CrFe11Si4 (space group No. 166) was studied in DFT-PBE, where its volume equals 10.9 Å³/atom.

When Ag (P63/mmc) is measured, the volume is 17.81 Å³/atom (diffraction). Within AM05, hcp Ag is found to have a volume of 16.7 Å³/atom.

Measurements on InS (Pnnm) find a volume of 23.29 Å³/atom (diffraction). Within DFT (LDA), InS (space group No. 140) is found to have a volume of 23.2 Å³/atom.

Experimentally, unstrained PbTiO3 (P4mm) has a volume of 12.63 Å³/atom (diffraction). PbTiO3 (space group P4mm) (+3.6% biaxial strain in the (001) plane) was studied in DFT (r2SCAN), where its volume equals 12.8 Å³/atom.

WPt (space group No. 51) (-3% equibiaxial strain in (100)) was studied in DFT (r2SCAN), where its volume equals 14.7 Å³/atom.

Zn2Ga3AlO8 (space group R-3m) (-0.75% biaxial strain in the (0001) plane) was studied in MACE-MPA-0 (machine-learned potential), where its volume equals 10.4 Å³/atom.

Within GFN1-xTB (tight binding), SiGe (space group Ama2) (-1.6% uniaxial strain along [100]) is found to have a volume of 22.9 Å³/atom.

Within PET-OMAD-S+D3(BJ) (machine-learned potential), ordered BaHf0.5Zr0.5O3 (space group No. 225) (+3% axial strain in the [110] direction) is found to have a volume of 14.4 Å³/atom.

When GeTe (Fm-3m) is measured, the volume is 27.16 Å³/atom (diffraction). rhombohedral GeTe was studied in DFT (r2SCAN), where its volume equals 27.9 Å³/atom.

Within PET-OMat-S (machine-learned potential), ordered Hf0.5Ti0.5GeO4 (space group No. 12) is found to have a volume of 10.7 Å³/atom.

In experiments on unstrained Ge (Fd-3m), the volume is 22.64 Å³/atom (298 K, diffraction). hexagonal-diamond Ge (+2.4% axial strain in the [11-20] direction) was studied in DFT-PBEsol, where its volume equals 23.3 Å³/atom.

Hf3Zr3RuN7 (space group No. 107) was studied in DFT-PBE, where its volume equals 11.7 Å³/atom.